Within r2SCAN+rVV10, the 121Sb Mössbauer spectrum of BaCuSnSb [Cmcm] is found to have a Sb IS vs. InSb of -0.44 mm/s, a Sb quadrupole interaction eQV_zz of -14.82 mm/s, a principal EFG component Vzz at the Sb site of 33.8 ×10²¹ V/m² and a quadrupole asymmetry parameter for antimony of 0.96.

triclinic CdMg₂O₆S [P1̄] was studied in DFT (r2SCAN), where its principal EFG component Vzz at the Cd site equals -20.5 ×10²¹ V/m², its quadrupole asymmetry parameter for cadmium equals 0.97, its principal EFG component Vzz at the S site equals -0.55 ×10²¹ V/m², its quadrupole asymmetry parameter for sulfur equals 0.59, its magnitude of the S quadrupole coupling constant equals 0.919 MHz and its highest S NQR frequency equals 0.485 MHz.

Within DFT (r2SCAN), orthorhombic C₄Ta₃Y [Cmmm] is found to have a calculated electronic band gap Eg with SOC included of 0.00 eV.

tetragonal Ba₃O₅Pt [P4/mbm] was studied in DFT (r2SCAN), where its resistivity × MFP, worst axis equals 60.3 ×10⁻¹⁶ Ω m² and its transport spin polarization Pt equals -100 %.

tetragonal CrNTi [P4/nmm] was studied in DFT (r2SCAN), where its perceptual lightness L* equals 77, its CIE 1976 a* coordinate equals 1, its colour coordinate b* equals -1 and its colour coordinate C* (CIELAB) equals 2.

tetragonal CrPd₂Pt [I4̄m2] was studied in DFT (r2SCAN), where its density of states at the Fermi level with spin-orbit coupling equals 0.87 per eV per atom.

monoclinic NNbO [C2/m] was studied in r2SCAN+SOC, where its r²SCAN energy gap with spin-orbit interaction equals 1.99 eV. Experiment gives NNbO (P21/c) an optical gap of 2.1 eV (at an unstated temperature, on a film).

MgCuAs [Pnma] was studied in DFT (r2SCAN), where its electron DOS effective mass equals 0.33 mₑ, its effective conduction band density of states (300 K) equals 4.8e+18 per cm³, its energy distance from the lowest conduction band to the next equals 0.00 eV, its hole mass equals 0.21 mₑ, its hole density-of-states effective mass equals 0.74 mₑ and its VB effective density of states at 300 K equals 1.6e+19 per cm³.

ScAg8Zn2 [C2/m] was studied in DFT (r2SCAN), where its imaginary part of the interband dielectric function at 3 eV equals 7.4 and its imaginary part of the interband dielectric function at 5 eV equals 4.8.

Within r2SCAN shifted to the HSE06 gap, cubic O₇P₂Th [Pa3̄] is found to have a threshold energy for direct absorption of 10 per micrometer of 7.68 eV, an α at 589 nm (direct transitions only) of 0.00 per μm and a maximum theoretical PV efficiency for a 0.5-micrometer-thick absorber (direct absorption only) of 0.0 %.

rhombohedral H₂INd [R3̄m] was studied in r2SCAN+rVV10, where its electron effective mass m* equals 0.93 mₑ.

K2CoBr2Cl4 [C2/m] was studied in r2SCAN+U+rVV10, where its principal EFG component Vzz at the Cl site equals 20.8 ×10²¹ V/m², its quadrupole asymmetry parameter for chlorine equals 0.10, its magnitude of the Cl quadrupole coupling constant equals 41.1 MHz and its highest Cl NQR frequency equals 20.6 MHz.

Within DFT (r2SCAN), cubic LiNbRuSn [F4̄3m] is found to have a cell volume per atom of 15.7 Å^3/atom.

HfRh2Si2 [I4/mmm] was studied in DFT (r2SCAN), where its volume-normalized absorption cross section of a small nanosphere in water (400–700 nm) equals 19 μm²/μm³ and its volume-normalized absorption cross section of a small nanosphere in water (700–1350 nm) equals 4.7 μm²/μm³.

SrSi2 [P4332] was studied in DFT (r2SCAN), where its total solar absorptance of an opaque surface equals 52 %, its daylight transmission at 10 nm thickness equals 18 % and its average interband dielectric loss factor ε″ over the 800–2500 nm band equals 4.6.

tetragonal IrTaTi₂ [P4₂/mmc] was studied in DFT (r2SCAN) (remark: metallic, and in good metals electrons carry most of the heat), where its electronic thermal conductivity from the Wiedemann–Franz law at 300 K equals 9.5 W m⁻¹ K⁻¹, its ratio of bulk modulus to shear modulus equals 2.51, its longitudinal acoustic velocity equals 5.09 km/s, its shear-wave speed cs equals 2.60 km/s, its average sound velocity equals 2.91 km/s, its θ_Debye equals 343 K and its κ_min equals 0.90 W m⁻¹ K⁻¹.